First-principles data

HSE06 hybrid DFT predicts that tetragonal SrNbNO₂ [I4cm] (uniaxial strain ∥ [110]: -1%) (remark: without LO-TO splitting) has a highest-frequency Γ mode without LO–TO splitting of 958 cm⁻¹.
GGA-PBEsol gives trigonal PbHgS₂ [P3m1] (remark: without LO-TO splitting) a highest-frequency Γ mode without LO–TO splitting of 271 cm⁻¹.
As measured, WSe2 (P63/mmc) has a highest zone-centre phonon of 310 cm⁻¹ (resonant Raman scattering). rVV10 predicts that 2H-WSe₂ (remark: without LO-TO splitting) has a highest-frequency Γ mode without LO–TO splitting of 289 cm⁻¹.
PET-OMAD-S (machine-learned potential) predicts that hexagonal Hf₂ScN [P6₃/mmc] (uniaxial strain ∥ [11-20]: +1.2%) (remark: without LO-TO splitting) has a highest-frequency Γ mode without LO–TO splitting of 505 cm⁻¹.
HSE06 hybrid DFT gives triclinic InBiTa₂O₈ [P-1] (ε_biax = +0.8% in the (001) plane) (remark: without LO-TO splitting) a highest-frequency Γ mode without LO–TO splitting of 889 cm⁻¹.
In the lab, unstrained CaWO4 (I41/a) shows a highest zone-centre phonon of 911 cm⁻¹ (room-temperature Raman scattering). r2SCAN meta-GGA predicts that tetragonal CaWO₄ ([110]–[001] shear strain: +1.12%) (remark: without LO-TO splitting) has a highest-frequency Γ mode without LO–TO splitting of 925 cm⁻¹.
r2SCAN meta-GGA predicts that rhombohedral Al₅PAsSb₃ [R3m] (remark: without LO-TO splitting) has a highest-frequency Γ mode without LO–TO splitting of 428 cm⁻¹.
GGA-PBEsol predicts that tetragonal CaPd₂PSi [I4mm] (remark: without LO-TO splitting) has a highest-frequency Γ mode without LO–TO splitting of 434 cm⁻¹.
PBEsol+U gives LaYO2 [R-3m] (remark: without LO-TO splitting) a highest-frequency Γ mode without LO–TO splitting of 567 cm⁻¹.
GGA-PBEsol predicts that cubic ScIr₂In [Fm-3m] (remark: without LO-TO splitting) has a highest-frequency Γ mode without LO–TO splitting of 255 cm⁻¹.
GGA-PBEsol predicts that FrCs3Br4 [Cmmm] (-2.25% biaxial strain in the (010) plane) (remark: without LO-TO splitting) has a highest-frequency Γ mode without LO–TO splitting of 91 cm⁻¹.
PET-OMat-S (machine-learned potential) predicts that rhombohedral Ba₂LaRuO₆ [R-3] (remark: not the ground state; without LO-TO splitting) has a highest-frequency Γ mode without LO–TO splitting of 705 cm⁻¹.
GGA-PBEsol gives trigonal Ba₃FeBi₂O₉ [P-3m1] (1.5 GPa) (remark: without LO-TO splitting) a highest-frequency Γ mode without LO–TO splitting of 541 cm⁻¹.
Experimentally, YNbO4 (M fergusonite (monoclinic), C2/c) has a highest zone-centre phonon of 815 cm⁻¹ (powder, Raman-active modes only, Raman spectroscopy). GGA-PBEsol gives monoclinic YNbO₄ [C2/m] (remark: without LO-TO splitting) a highest-frequency Γ mode without LO–TO splitting of 836 cm⁻¹.
DFT-LDA predicts that trigonal MoSiGe [P3₂12] (9 GPa) (remark: without LO-TO splitting) has a highest-frequency Γ mode without LO–TO splitting of 383 cm⁻¹.
DFT-LDA gives tetragonal Cd₂ZnSeTe₂ [I-4m2] (remark: without LO-TO splitting) a highest-frequency Γ mode without LO–TO splitting of 191 cm⁻¹.
Measurements on CdCO3 (R-3c) at ambient pressure find a highest zone-centre phonon of 1393 cm⁻¹ (powder, Raman at ambient conditions). r2SCAN meta-GGA gives otavite (CdCO3) [R-3c] (at 1.5 GPa) (remark: without LO-TO splitting) a highest-frequency Γ mode without LO–TO splitting of 1414 cm⁻¹.
rVV10 gives trigonal InGa₃Te₃Se [P3m1] (remark: without LO-TO splitting) a highest-frequency Γ mode without LO–TO splitting of 265 cm⁻¹.
GGA-PBEsol gives rhombohedral CaLaSe₂ [R-3m] (remark: without LO-TO splitting) a highest-frequency Γ mode without LO–TO splitting of 200 cm⁻¹.
GGA-PBEsol predicts that cubic ScTiMn₄ [F-43m] (ε_biax = -3% in the (111) plane) (remark: without LO-TO splitting) has a highest-frequency Γ mode without LO–TO splitting of 396 cm⁻¹.
GGA-PBEsol gives VMo2CrO6 [R3] (remark: without LO-TO splitting) a highest-frequency Γ mode without LO–TO splitting of 692 cm⁻¹.
r2SCAN meta-GGA predicts that monoclinic In₄Al₂NSbAs₄ [Pm] (uniaxial [100] strain of +1.5%, laterally clamped) (remark: without LO-TO splitting) has a highest-frequency Γ mode without LO–TO splitting of 485 cm⁻¹.
GGA-PBEsol predicts that orthorhombic CdHgSTe [Pmm2] (remark: without LO-TO splitting) has a highest-frequency Γ mode without LO–TO splitting of 259 cm⁻¹.
SevenNet-l3i5 (machine-learned potential) gives hexagonal Ti₆InSb₂ [P-62m] (remark: doubtful: it relaxed to a cell whose proportions differ from the given one's by over 8%; without LO-TO splitting) a highest-frequency Γ mode without LO–TO splitting of 262 cm⁻¹.
HSE06 hybrid DFT gives D022 VNi₃ (uniaxial [001] strain of +1.6%, laterally clamped) (remark: without LO-TO splitting) a highest-frequency Γ mode without LO–TO splitting of 282 cm⁻¹.
r2SCAN meta-GGA predicts that cubic RbPbIrH₆ [F-43m] (remark: without LO-TO splitting) has a highest-frequency Γ mode without LO–TO splitting of 2016 cm⁻¹.
HSE06 hybrid DFT gives monoclinic ZnTeO₄ [P2/c] (12 GPa) (remark: without LO-TO splitting) a highest-frequency Γ mode without LO–TO splitting of 872 cm⁻¹.
SevenNet-0 (machine-learned potential) gives trigonal HfZrN₂ [P-3m1] (remark: without LO-TO splitting) a highest-frequency Γ mode without LO–TO splitting of 622 cm⁻¹.
MACE-MPA-0 (machine-learned potential) predicts that monoclinic Nb₂Ta [C2/m] (uniaxial [100] strain of +1.5%, laterally clamped) (remark: without LO-TO splitting) has a highest-frequency Γ mode without LO–TO splitting of 177 cm⁻¹.
PET-OMat-S (machine-learned potential) gives tetragonal YInSc₂Te₂ [P4mm] (+1.6% biaxial (001) strain at constant perpendicular cell length) (remark: without LO-TO splitting) a highest-frequency Γ mode without LO–TO splitting of 232 cm⁻¹.
r2SCAN meta-GGA predicts that rhombohedral WTiCN [R3m] (7.5 GPa) (remark: without LO-TO splitting) has a highest-frequency Γ mode without LO–TO splitting of 722 cm⁻¹.
PET-OMat-S (machine-learned potential) predicts that monoclinic Ag₂GaAl₂ [P2/m] (remark: without LO-TO splitting) has a highest-frequency Γ mode without LO–TO splitting of 306 cm⁻¹.